When orthorhombic ordered ZrCu2Si0.5Ge1.5 (Amm2) is calculated with r²SCAN+SOC, the average volume per atom is 15.1 A^3/atom. We ran r²SCAN+SOC on orthorhombic ScMgLa2 intermetallic (Pmm2) and found that its average volume per atom is 30.0 A^3/atom. When Mg3BN3 (P4/mmm) (started as Pmmm) is calculated with r2SCAN meta-GGA, the average volume per atom is 10.7 A^3/atom. In the lab, Mg3BN3 (P63/mmc) shows a volume of 12.46 Å³/atom (diffraction). We ran GGA-PBEsol on hexagonal hafnium palladium germanide (HfPdGe) (P-6m2) and found that its average volume per atom is 16.5 A^3/atom. When tetragonal TiPt2In intermetallic (P4/mmm) is calculated with PET-MAD-S 1.6 (machine-learned potential), the average volume per atom is 16.9 A^3/atom. When cubic MgSn intermetallic (Pm-3m) is calculated with r²SCAN+SOC, the average volume per atom is 23.8 A^3/atom. When RbKCdTe2 (I-4m2) is calculated with r²SCAN+D4, the average volume per atom is 38.9 A^3/atom. We ran PET-OMat-S (machine-learned potential) on orthorhombic MnPt5 intermetallic (Cmmm) and found that its average volume per atom is 15.3 A^3/atom. When tetragonal HgK2SiSe4 (I-42m) (ε_[001] = +2.4%, uniaxial) is calculated with r2SCAN meta-GGA, the average volume per atom is 28.1 A^3/atom. We ran r²SCAN+D3(BJ) on orthorhombic Cu2SiO3 (Cmc21) (under biaxial strain of -0.8% in the (100) plane) and found that its average volume per atom is 12.3 A^3/atom. When tetragonal Ir2BaBP (I4mm) is calculated with HSE06 hybrid DFT, the average volume per atom is 18.5 A^3/atom. When Nb3WCN2 (Imm2) is calculated with r2SCAN meta-GGA, the average volume per atom is 11.8 A^3/atom. We ran MACE-MPA-0 (machine-learned potential) on Ti3Ir2NiAl3 (P-62m) (+3% biaxial strain in the (0001) plane) and found that its average volume per atom is 15.3 A^3/atom. We ran r²SCAN+D3(BJ)-ATM on Rb2Li2ThO4 (C2/m) and found that its average volume per atom is 15.9 A^3/atom. We ran HSE06 hybrid DFT on cubic chromium germanide (CrGe) (P213) (remark: doubtful) and found that its average volume per atom is 16.1 A^3/atom. When KLi6AsO6 (R-3m) is calculated with GGA-PBEsol, the average volume per atom is 9.3 A^3/atom. When orthorhombic ordered BaMg0.5Cd1.5Ge2 (C222) (under biaxial strain of +0.5% in the (001) plane) is calculated with PET-OMAD-S (machine-learned potential), the average volume per atom is 24.3 A^3/atom. When tetragonal VCo3Ga2 intermetallic (P4/mmm) is calculated with GGA-PBEsol, the average volume per atom is 11.4 A^3/atom. We ran TM on hexagonal WRu5 intermetallic (P-62m) and found that its average volume per atom is 13.9 A^3/atom. When hexagonal Cd3STe2 (P63mc) is calculated with PET-OMAD-S (machine-learned potential), the average volume per atom is 30.9 A^3/atom. We ran SevenNet-l3i5 (machine-learned potential) on Mo2Si3C5 (R3m) (-0.5% uniaxial strain along [0001]) and found that its average volume per atom is 11.4 A^3/atom. When cubic CuAl7 intermetallic (Fm-3m) is calculated with PET-OMat-S (machine-learned potential), the average volume per atom is 15.7 A^3/atom. We ran DFT-LDA on monoclinic BiLaNa2TeS3 (Pm) (ε_[001] = +0.5%, uniaxial) and found that its average volume per atom is 25.5 A^3/atom. When rhombohedral CsSbCl6 (R-3) (under biaxial strain of +1.2% in the (0001) plane) is calculated with r2SCAN meta-GGA, the average volume per atom is 31.4 A^3/atom.